Calculated properties

calcite LuBO3 [R-3c] | hybrid DFT (HSE06) | calculated electronic band gap: 7.0 eV
FeGe₂LaRh [I4̄m2, #119] | DFT (r2SCAN) | calculated electronic band gap: 0.0 eV
Ba₃Lu₄O₉ [R3, #146] | r2SCAN0 | calculated electronic band gap: 6.1 eV [measured: band gap 5.64 eV (powder, diffuse reflectance)]
V2SiO5 [P-1] | hybrid DFT (HSE06) | calculated electronic band gap: 3.0 eV
Mg2ScCr3S8 [R-3m] | hybrid DFT (HSE06) | calculated electronic band gap: 2.6 eV
PSbSnZn [Cc, #9] | G0W0 with spin-orbit coupling | calculated electronic band gap: 0.8 eV
Li₂N₂Ti [P3̄m1, #164] | DD-r2SCANH | calculated electronic band gap: 1.9 eV
AlGaTe₂ [P6̄m2, #187] | r2SCAN+rVV10 | calculated electronic band gap: 0.8 eV